| compound | space group | system | functional | result | measured |
|---|---|---|---|---|---|
| rhombohedral NiO (nickel oxide) | R-3m | [11-20] axis strained uniaxially by -1.5% | DFT-PBEsol | max. atomic spin moment m$_{s}$ 1.259 μB; E(ε) − E(0) 1.134 meV/atom; uniaxial stress (+ tensile, − compressive) -2.661 GPa | unstrained NiO (rhombohedral, R-3m): ordered moment 2 μB (for Ni, neutron diffraction) |
| VSeO4 | P21/c | spins ferromagnetic | mBJ | max. atomic spin moment m$_{s}$ 0.963 μB | - |
| LiMn2S4 | Fd-3m | - | DFT-PBE | max. atomic spin moment m$_{s}$ 2.447 μB | - |
| orthorhombic HfMnCsF$_{7}$ | Cmcm | - | PBE+U | max. atomic spin moment m$_{s}$ 4.700 μB | - |
| hexagonal gadolinium oxide | P-3m1 | [0001] axis strained uniaxially by +0.8% | DFT (r2SCAN) | max. atomic spin moment m$_{s}$ 6.753 μB | - |
| tetragonal ZnGd$_{2}$SrSe$_{5}$ | I4/mcm | - | PBE+U | max. atomic spin moment m$_{s}$ 6.880 μB | - |
| orthorhombic CrRbOF$_{3}$ | Pbam | - | DFT (r2SCAN) | max. atomic spin moment m$_{s}$ 2.090 μB | - |
| rhombohedral bismuth ferrite | R3c | under biaxial strain of +3% in the (0001) plane, other dimensions fixed | MS2 | max. atomic spin moment m$_{s}$ 2.051 μB | unstrained BiFeO3 (rhombohedrally distorted perovskite, R3c): ordered moment 4.11 μB (single crystal, for Fe) |